Calculated properties

hexagonal AlScY (P63/mmc) by r²SCAN → volume 24 Å³/atom
rhombohedral In4CdP4S (11-20) surface (R3m) by r²SCAN+rVV10 → ionization energy 5.5 eV
monoclinic PdRbCsGe2 (C2) by r²SCAN+rVV10 → formation energy -0.2 eV/atom
Ni5Ir10Au3 (P-3m1) by r²SCAN (remark: the magnetic order is undecided) → net magnetic moment 0.1 μB/atom
triclinic Ti4Tl2O9 (P-1) by r²SCAN+rVV10 → bulk modulus 72 GPa
tetragonal Ga4ZnMgTe8 (P-4) by r²SCAN → volume 32 Å³/atom
trigonal Ti4Na2O9 (P-3c1) by Slack's formula on r²SCAN+rVV10's elastic constants → lattice thermal conductivity at 300 K by Slack's formula 3.3 W/(m K)
tetragonal Ga3Re2 (I4/mmm) by optB86b-vdW → density 13.25 g/cm³, energy above competing phases 271 meV/atom, states at Fermi level 0.76 per eV per atom
ZrNb2C2 (Immm) by r²SCAN → shear modulus 135 GPa, Young's modulus 332 GPa
monoclinic NiCu16Ca7O32 (P2) by HSEsol (remark: the magnetic order is undecided) → net magnetic moment 0.0 μB/atom
HgSi2O4 (Imma), (112) surface by r²SCAN → surface energy 1.2 J/m2
rhombohedral Ta2CaNaN4 (R-3m) by PBEsol → formation energy -1.2 eV/atom
monoclinic AuPd2Ti3BN2 (0 0 1) surface (P2/m) by r²SCAN → adsorption energy of F by r2SCAN 0.09 eV
rhombohedral In31MnAs31S (R3m) by r²SCAN+rVV10 → volume 28 Å³/atom
tetragonal Bi5La3O8I4Cl4 (P4mm) by r²SCAN+rVV10 → formation energy -2.1 eV/atom
SiO2 (Ia-3d) by r²SCAN → volume 17 Å³/atom; vs observed: SiO2 (P3221): volume 12.54 Å³/atom (diffraction)
monoclinic Na2Si2O5 (P21/c) by r²SCAN → theoretical band gap 5.3 eV
monoclinic Bi7La7CaTeO32 (P2) by r²SCAN → formation energy -2.1 eV/atom
K2Ta3Se6 (P-62m) by r²SCAN → net magnetic moment 0.0 μB/atom
NiPd3Si4 (P21/m) by r²SCAN → volume 14 Å³/atom
V2O5 (P4/n) by r²SCAN+U → net magnetic moment 0.0 μB/atom
cubic Cu2O (Pn-3m) by HSE06 → theoretical least direct gap 2.03 eV; vs observed: band gap 2.2 eV (cuprite)
rhombohedral Bi4Sr9Ba3Br12 (R-3m) by HSE06 → net magnetic moment 0.0 μB/atom
orthorhombic RuRe3C2 (Pmn21) by r²SCAN → volume 11 Å³/atom